Computed values

Calculations on CuNaSe [P4/nmm, #129] (+2.4% axial strain in the [110] direction) with r2SCAN yield a lowest zone-center optical phonon frequency (negative if imaginary) of 41.37 1/cm.
Calculations on GdMnSb3 [Pbcm] with PBE+U yield a formation enthalpy of -0.47 eV atom⁻¹.
With PET-OMat-S (machine-learned potential), we obtain for CuRh [P-6m2, #187] (remark: without LO-TO splitting) a maximum zone-center phonon frequency (no LO-TO splitting) of 247 1/cm.
With PBEsol, we obtain for B4C4CaTi [P4/m, #83] (ε_biax = -3% in the (001) plane) a D(E) averaged from about 0.2 eV below to about 0.2 eV above EF of 0.137 states/eV per atom, an energy relative to the unstrained structure of 44.95 meV atom⁻¹ and a mean in-plane normal stress in the tension-positive convention of -27.55 GPa.
With LDA, we obtain for GeSi3Ti3Zr [Pm, #6] (remark: doubtful: it includes the strain energy of another functional's geometry) a formation enthalpy of -0.82 eV atom⁻¹.
With r2SCAN, we obtain for Bi2MnSe4 [C2/m, #12] a maximum local spin moment of 4.357 μ_B. Experiment gives it an ordered moment of 3.45 μB (single crystal, for Mn, 4.2 K, single-crystal neutron diffraction).
With rev-vdW-DF2, we obtain for Bi4GeTe7 [P-3m1, #164] (+2.25% shear, axes [11-20] and [1-100]) an effective mass of electrons of 0.11 m_e. Measurements on Bi4GeTe7 (P-3m1) find an electron mass of 0.27 m_e (298 K, conductivity mass, strongly degenerate n-type, plasma-edge reflectivity).
Calculations on Ni3O6S [R3, #146] (ε_biax = +1.5% in the (0001) plane) with PBE (remark: not the ground state) yield a lattice parameter along the a axis of 5.025 Å, a cell parameter along the c axis of 13.35 Å, a crystallographic density Dx of 5.191 g/cm3, a mean NN distance of 1.815 Å, a shortest bond length from S to its first coordination sphere of 1.636 Å and a maximum first-shell bond length around sulfur of 1.867 Å.
With GFN1-xTB (tight binding), we obtain for Bi2Se3 [Pnma] (+1% biaxial strain in the (100) plane) a V/N of 25.4 Å^3/atom. Experiment gives unstrained Bi2Se3 (Pnma) a volume of 28.11 Å³/atom (diffraction).
Calculations on a two-dimensional structure of ordered ZnSe0.5Te0.5 with r2SCAN+rVV10 yield an E_vac − EF of 4.74 eV.
Calculations on GeSi5 [C2/m] (-4.5% uniaxial strain along [010], other dimensions held) with LDA (remark: doubtful) yield an energy relative to the unstrained structure of 25.26 meV atom⁻¹.
Calculations on Nb2Pt3SSe9 [P3m1] (on the lattice of V2Pt3SSe9) with PBE+D3(BJ) yield a D(E) averaged from about 0.4 eV below to about 0.4 eV above EF of 0.427 states/eV per atom.